Simulation summary

HfTiSi2 in Cmmm
functional: LDA
remark: doubtful
mean Fermi velocity ⟨vF⟩: 4.172 10⁵ m/s

K2BiAsSnS6 in P3, +3% biaxial strain in the (0001) plane
functional: LDA
atomic volume: 26.2 Å³ per atom

crednerite (MnCuO2), -0.75% uniaxial strain along [010]
functional: PBEsol
maximum local spin moment: 3.184 μ_B
strain energy per atom: 0.566 meV/atom
observed: unstrained MnCuO2 (C2/m): ordered moment 3.03 μB (for Mn, 4 K, neutron powder diffraction)

ordered InP0.5As0.5 in P-4m2, +0.8% biaxial strain in the (110) plane
functional: PET-MAD-S 1.6+D3(BJ) (machine-learned potential)
strain energy per atom: 0.726 meV/atom
average in-plane stress (tensile positive): 0.555 GPa

titanium orthosilicate (TiSiO4) in Pmn21
functional: PBEsol
frequency of the lowest Γ-point optical mode (negative values denote imaginary frequencies): 128.0 cm-1
mean clamped-ion dielectric constant: 5.600
mean long-wavelength refractive index: 2.366

ordered Zr0.5Ti0.5Se2 in I-4m2, +3% uniaxial strain along [100]
functional: PBEsol
calculated energy band gap: 0.00 eV

SnMn3C in Pm-3m, on the lattice of Mn3GeC
functional: PBE
mean NN distance: 2.052 Å
⟨dNN⟩ (Sn site, 12-fold coordination): 2.680 Å

CoMn5Sb9 in P4/n
functional: PBE
formation energy: 0.15 eV/atom

InAl3As4 in P-43m
functional: B3LYP
calculated energy band gap: 2.41 eV

zinc selenide (ZnSe) in F-43m, on the lattice of ZnS
functional: r2SCANh
calculated lowest direct band-gap energy E_dir: 3.321 eV
observed: unstrained ZnSe (wurtzite, P63mc): band gap 2.8 eV (0 K, direct)

Al4NAsSb2 in R3m
functional: rev-vdW-DF2
electronic DOS in a window of about ±0.2 eV centered on the Fermi energy: 0.166 states/eV per atom

ordered Cs0.5K0.5GeBr3 in Pm, -3% uniaxial strain along [100]
functional: r2SCAN+D3(BJ)
atomic volume: 34.6 Å³ per atom

KSbV2O8 in R-3, on the lattice of KSbP2O8
functional: PBE
mean NN distance: 1.833 Å
⟨dNN⟩ (V site, 4-fold coordination): 1.722 Å

VHfO4 in I-4m2
functional: optB88-vdW
calculated energy band gap: 0.00 eV

cubic perovskite lead metastannate
functional: HSE06@PBE
calculated energy band gap: 3.08 eV
observed: PbSnO3 (Fd-3m): band gap 2.8 eV (powder, UV-vis diffuse reflectance)

Mn2BaF7 in C2/c
functional: PBE+U
magnetization M: 0.90 μB per atom